[r2SCAN+U] Al1 H1 Mn1 O4 (Pmn2_1): total magnetic moment per atom = 0.00 μB per atom
[r2SCAN fit to orders] Cu1 I1 Mn1 Te1 (I2_12_12_1), transition: Néel: mean-field Néel temperature T_N from energy mapping = 252 K, Weiss constant from a fit to ordered spin states = -252 K, magnon bandwidth W from a fit to the energies of magnetic configurations = 26 meV, magnon velocity from energy mapping = 11.9 km/s
[r2SCAN] Fe2(NH3)2S3 (R32): volume per atom = 14.9 A^3/atom
[HSEsol] TlBaPO4 (P-3m1): enthalpy of formation = -2.49 eV atom⁻¹
[PBE] Au1 Gd2 Pd1 (Fm-3m): volume per atom = 23.4 A^3/atom
[r2SCAN] P2 Pa1 Pt2 Th1 (P-6m2): total magnetic moment per atom = 0.00 μB per atom
[r2SCAN+U+rVV10] Cl4 Fe2 O1 (Cmc2_1): volume per atom = 21.8 A^3/atom
[r2SCAN] Ce2 Cl3 N1 (Ibam): volume per atom = 24.0 A^3/atom; vs measured: volume = 23.98 Å³/atom (293 K, diffraction)
[r2SCAN+rVV10] SrTh2GeSe3 (Cc): enthalpy of formation = -1.72 eV atom⁻¹
[r2SCAN] Ga2 Li3 Ni1 (I4_1/amd): volume per atom = 13.1 A^3/atom
[HSE06] Be1 K4 Sb2 (R-3m): calculated energy gap = 1.63 eV
[r2SCAN] LaAuSb2 (P4/nmm): calculated energy gap = 0.00 eV; vs measured: band gap = 0 eV (a metal, no gap)